Computed values

HSEsol gives rhombohedral Bi2Se3 (R-3m) (-4.5% uniaxial strain along [0001]) a theoretical Eg (direct) of 0.467 eV. In the lab, unstrained Bi2Se3 (tetradymite, R-3m) shows a band gap of 0.27 eV (298 K).
HSE06 predicts that Ba3Lu4O9 (R3) (-1.2% biaxial strain in the (10-10) plane) has a theoretical Eg (direct) of 5.049 eV. In experiments on unstrained Ba3Lu4O9 (R3), the band gap is 5.64 eV (powder, diffuse reflectance).
r2SCAN gives ordered Ge0.2Si0.8C (R3m) a theoretical Eg (direct) of 3.107 eV.
DD-r²SCANH predicts that Ag2WSe4 (I-42m) has a theoretical Eg (direct) of 2.246 eV.
r2SCAN gives lanthanum oxytelluride (I4/mmm) (+0.75% uniaxial strain along [110]) a theoretical Eg (direct) of 2.585 eV.
HSE06 predicts that In3Al2NP4 (R3m) has a theoretical Eg (direct) of 0.352 eV and a directionally averaged hole effective mass (harmonic mean) of 0.224 m₀.
r2SCAN gives ordered Ga0.5Al0.5As0.75P0.25 (R3m) a theoretical Eg (direct) of 1.563 eV.
M06-SX predicts that Sr2PdO4 (Cmmm) has a theoretical Eg (direct) of 3.275 eV.
HSE06 predicts that Li3Sb (Fm-3m) (+2% biaxial strain in the (001) plane) has a theoretical Eg (direct) of 2.936 eV. When Li3Sb (Fm-3m) is measured, the smallest direct gap is 3.1 eV (film, optical).
HSE06 gives ordered Cd0.8Zn0.2Te (I-4m2) a theoretical Eg (direct) of 1.604 eV. As measured, Cd0.8Zn0.2Te (alloy, F-43m) has a band gap of 1.57 eV (300 K, optical transmission cut-on).
r²SCANh gives In3Ga5P2As6 (R3m) (+2.4% shear strain between [1-100] and [0001]) a theoretical Eg (direct) of 0.801 eV, an energy difference ΔE with respect to the unstrained lattice of 1.525 meV per atom and a shear component of the stress tensor of 0.842 GPa.
HSE06 gives Al6P5Sb (P3m1) a theoretical Eg (direct) of 1.079 eV.
r2SCAN predicts that Al3B2P3As2 (R3m) (+1.5% biaxial strain in the (0001) plane, other dimensions held) has a theoretical Eg (direct) of 0.792 eV.
GW (G₀W₀@r²SCAN) gives IrSF (P3m1) (at 6 GPa) a theoretical Eg (direct) of 2.963 eV.
HSE06 gives SnB2TiO6 (R-3) (+0.8% biaxial strain in the (11-20) plane) a theoretical Eg (direct) of 3.306 eV.
r2SCAN predicts that Cs2AgTaSe4 (Fddd) (+1% uniaxial strain along [010]) has a theoretical Eg (direct) of 2.544 eV.